Computed values

r²SCAN+rVV10 gives NaBi3O4Cl2 (space group No. 38) a density of 7.20 g/cm³, an energy above competing phases of -17 meV/atom and a cohesive energy of 3.86 eV/atom.

r²SCAN+rVV10 predicts that KNaLuF5 (space group C2221) (remark: without LO-TO splitting) has a highest zone-center phonon frequency of 480 cm⁻¹.

r2SCAN gives Y2In4O9 (space group No. 165) a mean electron effective mass of 0.32 electron masses.

r²SCAN+rVV10 predicts that Lu2ZrSe4 (space group No. 65) (remark: the magnetic order is undecided) has a net magnetic moment of 0.00 μB per atom.

r²SCAN+rVV10 predicts that RbIn4Br5 (space group No. 166) has a net magnetic moment of 0.00 μB per atom.

r²SCAN+rVV10 gives LiI (space group P63mc) a volume of 32.1 Å³ per atom. When LiI (Fm-3m) is measured, the volume is 27.00 Å³/atom (diffraction).

PBE0 predicts that Li2Si3B2O10 (space group No. 5) has a formation energy of -2.71 eV per atom.

r²SCAN+rVV10 predicts that ZrSiSe4 (space group No. 36) has a density of 5.04 g/cm³ and a cohesive energy of 4.52 eV/atom.

PBEsol predicts that Li6Zr2Pt4Cd3 (space group I4/mmm) (wavelength: 633, thickness: 10) has a yellowness b* of 7, a chroma C* of 7, a share of sunlight that a flat surface absorbs of 32 %, a transmittance of daylight through a film 10 nm thick of 34 %, a width of the hyperbolic range of photon energy of 0.00 eV and a contrast of the reflectance between polarisations at 633 nm of 7 points.

optB86b-vdW gives NaOCN (space group R3m) a density of 1.92 g/cm³ and an energy above competing phases of 29 meV/atom. When NaOCN (R3m) is measured, the density is 1.937 g/cm³ (F5_1 type).

r2SCAN predicts that Ho3BiO3 (space group No. 12) has a formation energy of -3.10 eV per atom.

r²SCAN+rVV10 predicts that KVBr6 (space group No. 205) (remark: without LO-TO splitting) has a highest zone-center phonon frequency of 279 cm⁻¹.

r2SCAN gives CaBiO2Br (space group No. 107) a largest coupling of a longitudinal thickness vibration of 4.1 %, a largest longitudinal piezoelectric strain coefficient of 10.5 pC/N, a largest longitudinal piezoelectric stress coefficient of 0.40 C/m², a largest longitudinal piezoelectric voltage coefficient of 127.3 mV m/N, a hydrostatic piezoelectric coefficient of 5.6 pC/N and a largest piezoelectric shear coefficient of 9.9 pC/N.

r2SCAN gives potassium hexafluorotantalate (space group No. 132) (remark: without LO-TO splitting) a highest zone-center phonon frequency of 693 cm⁻¹.

r2SCAN gives Tl3BiSe3 (space group No. 160) a net magnetic moment of 0.00 μB per atom.

r2SCAN predicts that Be2(BO3)(ClO2) (space group C2) has an electronic permittivity of 2.61.

PBE gives Ti6SbSe (space group Pm-3) a formation energy of -0.36 eV per atom.

anisotropic Eliashberg theory in r²SCAN gives DyAu2Al2 (space group No. 129) a superconducting temperature by anisotropic Eliashberg theory in r2SCAN of 0.6 K.

r²SCAN+rVV10 predicts that Ga4P4Se3S13 (space group No. 1) has a volume of 23.8 Å³ per atom.

a calculation of effective masses (r²SCAN on HSE06's structure, without spin-orbit coupling) predicts that TiSnO3 (space group R-3) has a hole mass in the lightest direction of 0.47 mₑ, a hole mass in the heaviest direction of 0.68 mₑ, a holes' distance to the next band at their edge of 2.08 eV, an electrons' least distance to the next band, among the states near their edge of 0.06 eV, a holes' least distance to the next band, among the states near their edge of 1.95 eV and a distance from the electrons' edge to the other spin's of 0.00 eV.

r2SCAN gives Hf3CdB4 (space group No. 187) a volume of 12.9 Å³ per atom.

r2SCAN gives kyawthuite (bismuth antimonate) (space group No. 15) a hole mass in the heaviest direction of 9.95 mₑ, a holes' distance to the next band at their edge of 0.26 eV, an electrons' least distance to the next band, among the states near their edge of 0.74 eV and a holes' least distance to the next band, among the states near their edge of 0.10 eV.

anisotropic Eliashberg theory in PBEsol predicts that ThSnSe (space group No. 129) has a superconducting temperature by anisotropic Eliashberg theory of 0.0 K.

r2SCAN predicts that Ba2TaNb4O9 (space group No. 123) has a density of 7.54 g/cm³, an energy above competing phases of -8 meV/atom, a cohesive energy of 6.80 eV/atom and a states at Fermi level of 0.14 per eV per atom.